DFT results

Within r2SCAN+rVV10, CsRbMgCd2Te4(001) (Pbam) is found to have an ionization energy of 3.38 eV.
Within DFT (r2SCAN), Lu2SnS5 (Imm2) is found to have a net magnetization of 0.00 μ_B/atom.
Within r2SCAN+rVV10, HgCdSnS4 (Imma) is found to have a shear elastic modulus of 20 GPa and a Young's modulus of 54 GPa.
Within DFT (r2SCAN), intermetallic NbSn (P6/mmm) is found to have a net magnetization of 0.00 μ_B/atom.
The (210) surface of Nb6RhAl (Pm-3) was studied in DFT (r2SCAN), where its surface formation energy equals 2.54 J/m^2.
Within r2SCAN+rVV10, Sb2SeS2 (R3m) is found to have a formation energy from the elements of -0.26 eV per atom.
Within DFT (r2SCAN), the (111) surface of Sc2Ti2O7 (C2/m) is found to have a surface formation energy of 1.03 J/m^2.
the chromium boride CrB2 (P6_3/mmc) was studied in DFT (r2SCAN), where its shear elastic modulus equals 235 GPa and its Young's modulus equals 549 GPa. Measurements on CrB2 (P6/mmm) find a shear modulus of 175 GPa (single crystal, 300 K, rectangular parallelepiped resonance) and a Young's modulus of 540 GPa.